First-principles data

Calculations on rhombohedral KNbO3 in R3m with MACE-MPA-0 (machine-learned potential) yield an elastic tensor component C44 of 25.88 GPa, an isotropic Poisson ratio (VRH) of 0.361, a polycrystalline longitudinal sound velocity of 5.549 km s⁻¹, a transverse sound velocity vt of the polycrystalline aggregate of 2.589 km s⁻¹ and a θD^el of 362.5 K.

Calculations on rhombohedral HfZr2Nb2N5 in R3m, rhombohedral (+1% uniaxial strain along [0001]) with MACE-MPA-0 (machine-learned potential) yield an E(ε) − E(0) of 0.807 meV atom⁻¹ and a uniaxial tensile stress (negative in compression) of 2.245 GPa.

Calculations on rhombohedral LiAuF6 (lithium hexafluoroaurate) in R-3, rhombohedral (+0.8% biaxial strain in the (0001) plane) with r2SCAN meta-GGA yield an E(ε) − E(0) of 0.158 meV atom⁻¹ and a mean in-plane normal stress in the tension-positive convention of 0.245 GPa.

When unstrained Te (P3121) is measured, the band gap is 0.33 eV. With PBE+D3(BJ), we obtain for tellurium-I (+1.5% uniaxial strain along [11-20], other dimensions held) (remark: doubtful: the gap is so narrow that the bands may be crossed or inverted) a computed smallest direct gap of 0.054 eV.

In experiments on K4CdAs2 (R-3m), the volume is 38.42 Å³/atom (diffraction). With PET-OMat-S (machine-learned potential), we obtain for rhombohedral K4CdAs2 in R-3m, rhombohedral a volume of 40 Å3/atom.

With PET-OMAD-S (machine-learned potential), we obtain for Sc3Ga2N5 in C2/m a formation energy of -1.3 eV atom⁻¹.

Calculations on hexagonal ordered Ta0.5Nb0.5Co3 in P-6m2, hexagonal (+2.4% uniaxial strain along [1-100]) with DFT (PBEsol) yield a volume of 12 Å3/atom.

Calculations on hexagonal hafnium diboride (+1.6% uniaxial strain along [0001]) with MACE-MPA-0 (machine-learned potential) yield an E(ε) − E(0) of 2.690 meV atom⁻¹ and a uniaxial tensile stress (negative in compression) of 5.231 GPa.